{"formula": "CuPt-ordered InAlP2", "case": "under biaxial strain of -2% in the (0001) plane", "experiment": "Al0.5In0.5P (alloy, F-43m): smallest direct gap 2.69 eV (film, 5 K)", "xc": "DFT (LDA)", "theoretical band gap [eV]": 1.02}
{"formula": "TiTa2Nb3", "sg": "P4/mmm, #123", "case": "+3% strain along [110], no Poisson relaxation", "xc": "DFT-HSE06", "theoretical band gap [eV]": 0.00}
{"formula": "Sc3Al", "sg": "I4/mmm, #139", "xc": "DFT-PBEsol", "theoretical band gap [eV]": 0.00}
{"formula": "InGaAs2O8", "sg": "P-1, #2", "xc": "DFT-HSE06", "theoretical band gap [eV]": 2.85}
{"formula": "Sr2ScO4", "sg": "I4/mmm, #139", "xc": "rMS-RPBEl", "theoretical band gap [eV]": 0.00}
{"formula": "CaY4Se7", "sg": "Cm, #8", "xc": "DFT-r2SCAN", "theoretical band gap [eV]": 1.14}
{"formula": "cubic ZrO2", "sg": "Fm-3m", "experiment": "band gap 5.8 eV (cubic fluorite, indirect)", "xc": "DFT-HSE06", "theoretical band gap [eV]": 5.00}
{"formula": "AgCu6Ge", "sg": "P-6m2, #187", "xc": "DFT-HSE06", "theoretical band gap [eV]": 0.00}